PbPdO2 in Imma / r²SCAN+rVV10 / net spin moment 0.00 μ_B/atom
Ti5Be2B4 in Imm2 / DFT-r2SCAN / mass per unit volume 4.16 g/cm3 / energy above the lowest-energy combination of other phases 45 meV atom⁻¹ / cohesive energy per atom 5.74 eV/atom / electronic density of states at the Fermi level N(E_F) 0.34 per eV per atom
Cs4Co3I12 in P2_1/c / r²SCAN+rVV10 / formation energy -0.85 eV/atom
U3B2C3 in Cmmm / DFT-r2SCAN / formation energy -0.45 eV/atom
MgMn6P4 in P-6m2 / DFT-PBE / volume 12.3 Å³/atom
ScNbO3(TeO3) in P3 / DFT-HSE06 / theoretical smallest valence-to-conduction band separation at the same k-point 3.83 eV / mass per unit volume 5.18 g/cm3 / energy above the lowest-energy combination of other phases 158 meV atom⁻¹
Sc2W3O12 in P622 / DFT-r2SCAN / volume 17.7 Å³/atom [experiment: Sc2W3O12 (Pbcn): volume 18.19 Å³/atom (50 K, diffraction)]
CoPdCl6 in R-3 / r²SCAN+U / formation energy -0.64 eV/atom
BaMgF4 in Cmc2_1 / DFT-PBE / volume 15.2 Å³/atom [experiment: volume 14.50 Å³/atom (200 K, diffraction)]
La3Ag3As4 in C2/m / DFT-r2SCAN / net spin moment 0.00 μ_B/atom
MgFeS2 in P4/mmm / DFT-r2SCAN / net spin moment 0.00 μ_B/atom
Li4BeB2N4 in P2 / DFT-r2SCAN / formation energy -0.97 eV/atom
KCu3RuSe4 in P2 / DFT-r2SCAN / formation energy -0.37 eV/atom
Sc2MnCo2Ni in C2/m / DFT-r2SCAN / formation energy -0.32 eV/atom
Se in P3_121 / r²SCAN+D3 / volume 22.2 Å³/atom [experiment: volume 26.10 Å³/atom (diffraction)]
NaCuNiF6 in P4_2/m / r²SCAN+U / mass per unit volume 3.97 g/cm3
K2Mn(SO4)2·2H2O in P-1 / r²SCAN+U / volume 11.8 Å³/atom [experiment: volume 11.94 Å³/atom (diffraction)]
B19 TiNi in Pmma, no spin / DFT-r2SCAN / volume 13.4 Å³/atom [experiment: TiNi (P21/m): volume 13.64 Å³/atom (diffraction)]
RbNaMn2O4 in Pmmn / r²SCAN+U+rVV10 / mass per unit volume 4.72 g/cm3 / energy above the lowest-energy combination of other phases 47 meV atom⁻¹
Sr2LuNbO6 in Fm-3m / DFT-r2SCAN / mass per unit volume 6.35 g/cm3 / energy above the lowest-energy combination of other phases 51 meV atom⁻¹ / cohesive energy per atom 6.49 eV/atom
K3SeS2 in P31m, start: HSE06 / derived from G0W0 from HSE06 / E_g(G0W0) − E_g(HSE06) 1.64 eV
KBiF6 in R-3 / DFT-r2SCAN / mass per unit volume 3.94 g/cm3 / energy above the lowest-energy combination of other phases 18 meV atom⁻¹ / cohesive energy per atom 3.42 eV/atom
Fe4BN5 in I-4 / DFT-r2SCAN / mass per unit volume 5.19 g/cm3 / energy above the lowest-energy combination of other phases 133 meV atom⁻¹ / cohesive energy per atom 5.13 eV/atom
Ni9Bi in P4/mmm / DFT-r2SCAN / theoretical energy gap 0.00 eV
double perovskite Pb2MgTeO6 in R-3 / DD-r²SCANH with spin-orbit coupling / theoretical energy gap 4.61 eV
TaSiCl8 in Pm / r²SCAN+rVV10 / volume 26.1 Å³/atom
double perovskite Cs2NaLuBr6 / DFT-r2SCAN / mass per unit volume 4.40 g/cm3 / energy above the lowest-energy combination of other phases -14 meV atom⁻¹ / cohesive energy per atom 3.56 eV/atom [experiment: Cs2NaLuBr6 (Fm-3m): density 4.3 g/cm³ (Ce-doped)]
FeRhSbO6 in P4_2nm / r²SCAN+U / net spin moment 0.00 μ_B/atom
TlPF6 in R-3m / DFT-r2SCAN / mass per unit volume 4.93 g/cm3 / energy above the lowest-energy combination of other phases -140 meV atom⁻¹ / cohesive energy per atom 4.05 eV/atom [experiment: TlPF6 (cubic, Fm-3m): density 4.6 g/cm³]
Be(OH)F in Ima2 / DFT-HSE06 / theoretical energy gap 7.59 eV
LiAl(SO4)2 in P-4 / G0W0 from r²SCAN / lowest direct E_g^QP (G0W0 from r2SCAN) 10.08 eV / smallest vertical gap minus band gap by single-shot GW on r2SCAN orbitals 0.03 eV
LiAlF4 in Pnc2 / DFT-HSE06 / theoretical smallest valence-to-conduction band separation at the same k-point 10.09 eV / mass per unit volume 3.13 g/cm3 / energy above the lowest-energy combination of other phases 32 meV atom⁻¹